Computed values

HSE06 run on HgZn2Se3 (Cc), As substituting for Se (site 2 of 3), 1 in 18 (remark: doubtful: it includes the strain energy of another functional's geometry) finished: substitution energy E_sub = 2.31 eV
r²SCAN run on Hf2CSb (P63/mmc), neutral Hf_Sb, 32-atom cell, μ_i = μ_i(pure element) finished: ΔE_f = 2.36 eV
r²SCAN run on wurtzite HgTe (P63mc) finished: volume per atom = 35.6 Å^3/atom; vs experiment: HgTe (F-43m): volume = 33.70 Å³/atom (diffraction)
r2SCAN+D3(BJ) run on NbSe2IBr (P-1), 2D form, 4-layer-thick film (remark: doubtful: the result may have an error that comes from the set-up or the analysis) finished: CBM effective mass = 0.86 m₀